Simulation summary

| compound | symmetry | system | lab value | functional | ΔEf [eV per atom] |
|---|---|---|---|---|---|
| LiAuGe2Cl6 | P1, #1 | - | - | r²SCAN | -1.07 |
| Ag2SiO3 | P212121 | - | - | r²SCAN | -1.58 |
| C16 Zr2Ni | I4/mcm | no spin | Zr2Ni (I4/mcm): formation enthalpy -93.61 kJ/mol (298 K, direct synthesis calorimetry) | r²SCAN | -0.30 |
| Ru4GaGe3 | Im-3m, #229 | - | - | r2SCAN+rVV10 | -0.29 |